According to r2SCAN meta-GGA, SrRu2S6 in P-31m has a calculated density of 4.670 g/cm^3, a mean nearest-neighbour distance of 2.373 Å, a unit cell dimension a of 6.622 Å, a cell length c of 4.514 Å and an average distance from the S site to its 2 nearest neighbors of 2.341 Å. According to MACE-MPA-0 (machine-learned potential), Ta3Nb2Rh in P4/mmm, #123 (under biaxial strain of -1.5% in the (001) plane) has a volume per atom of 17.3 A^3/atom. At the r2SCAN meta-GGA level, MgLa2SiS6 in R-3, #148 shows a C13 of 38.16 GPa, a C33 of 110.0 GPa, a C44 of 11.88 GPa, a VRH Poisson's ratio of 0.371, a v_L (polycrystal) of 4.764 km s⁻¹ and a polycrystalline transverse sound velocity of 2.156 km s⁻¹. According to PET-OMat-S (machine-learned potential), K4WO5 in I4, #79 (under biaxial strain of -1% in the (110) plane) has an E_strained − E_unstrained of 0.525 meV atom⁻¹ and a direction-averaged in-plane stress σ_ip (positive for tension) of -0.497 GPa. According to DFT-LDA, Mg2CuInSe4 in P1, #1 (P1 configuration, 50% heteroatomic pairs) (remark: doubtful: it includes the strain energy of another functional's geometry) has a formation energy from the elements of -0.76 eV/atom. According to PET-MAD-S 1.6+D3(BJ) (machine-learned potential), AgLi2PSe4 in I-42m, #121 has a G_Hill of 13.31 GPa, an aggregate Young's modulus Y (VRH) of 35.76 GPa, a C11 of 55.65 GPa, a C12 of 36.08 GPa, a C13 of 30.66 GPa and a C33 of 42.80 GPa. According to DFT (PBEsol), Ca5Cd2 in C2/c has an average distance from the Cd site to its 8 nearest neighbors of 3.285 Å. According to DFT (PBEsol), Ni5Au2Sn in I4/mmm has a volume per atom of 13.1 A^3/atom. According to HSEsol, Fe4Ir2GaSn in P-4m2, #115 has a calculated E_g of 0.00 eV. According to DFT (PBEsol), Ba2TlPCl2 in P-6m2, #187 (under biaxial strain of +1.5% in the (0001) plane) has a calculated E_g of 0.51 eV. At the MACE-MPA-0 (machine-learned potential) level, NaAgSe in Cmme, #67 (remark: doubtful: it relaxed to a cell whose proportions differ from the given one's by over 8%) shows a G_Hill of 5.79 GPa, an aggregate Young's modulus Y (VRH) of 16.08 GPa, a VRH Poisson's ratio of 0.390, a v_L (polycrystal) of 2.790 km s⁻¹, a polycrystalline transverse sound velocity of 1.187 km s⁻¹ and a Debye temperature (elastic) of 131.1 K. At the PBEsol+DMFT level, Pt2PdNi3 in P2/m, #10 shows a long-time d-shell moment in the paramagnet (maximum over sites) of 0.380 μB, an instantaneous d-shell moment (maximum over sites) of 1.059 μB and a QP mass enhancement of 1.768. According to DFT-LDA, BaIrRhO6 in P-31m, #162 has a magnetic moment of 0.00 Bohr magnetons per atom. According to TPSS, NbC in F-43m, #216 has a calculated E_g of 0.00 eV. Experiment gives NbC (Fm-3m) a band gap of 0 eV (a metal, no gap). At the r2SCAN meta-GGA level, Rb2KHg3Sb2 in R-3m shows a near-Fermi-level density of states (DOS, window half-width ≈ 0.2 eV) of 0.824 states/eV per atom. At the r²SCAN+D3(BJ) level, OsO2F4 in P61 (+1.5% biaxial strain in the (0001) plane, other dimensions held) (remark: without LO-TO splitting) shows a highest phonon wavenumber at q = 0 (without LO–TO splitting) of 1020 1/cm.